Simulation summary

rhombohedral Ba$_3$Zn$_3$AsP$_2$H$_3$ [R3] | DFT-LDA | harmonic average of the effective mass of holes over crystal directions 1.148 mₑ
cubic CaGeF$_6$ [Fm-3m] | DFT (PBEsol) | V/N 17 Å³ per atom
monoclinic PbMg$_4$S$_3$Se$_2$ [C2/m] | SOGGA | E$_{form}$ -1.1 eV per atom
tetragonal LaCuSi [I-4m2] | r2SCAN meta-GGA | V/N 21 Å³ per atom [observed: LaCuSi (P63/mmc): volume = 21.41 Å³/atom (diffraction)]
zinc-blende cadmium monosulfide, uniaxial strain ∥ [001]: -2% | Stillinger-Weber (force field) | V/N 25 Å³ per atom [observed: unstrained CdS (F-43m): volume = 24.81 Å³/atom (diffraction)]
SrPdAl3 [I4mm], +3.38% shear strain between [001] and [110] | HSE06 hybrid DFT (remark: without LO-TO splitting) | top zone-centre optical mode 293 cm-1
orthorhombic SnMoS$_4$ [Amm2] | HSE06+D3(BJ) | calculated band gap E$_g$ 0.0 eV
orthorhombic LaAuO$_3$ [Ama2] | DFT-LDA | V/N 14 Å³ per atom [observed: LaAuO3 (Pbcm): volume = 15.02 Å³/atom (diffraction)]
tetragonal V$_2$IrRh$_5$ [I4/mmm] | HSE06 hybrid DFT | V/N 13 Å³ per atom
Cu2Sn [P-3m1] | MS-PBEl (remark: doubtful: the cell isn't fully relaxed) | density of states within about 0.2 eV of the Fermi energy 0.318 states/eV per atom
chalcopyrite lithium gallium diselenide | HSE06 hybrid DFT | calculated band gap E$_g$ 3.2 eV [observed: band gap = 3.3 eV (powder, diffuse reflectance)]
rhombohedral Ca$_4$N$_2$HI [R-3m] | DFT-LDA | bulk elastic modulus 62 GPa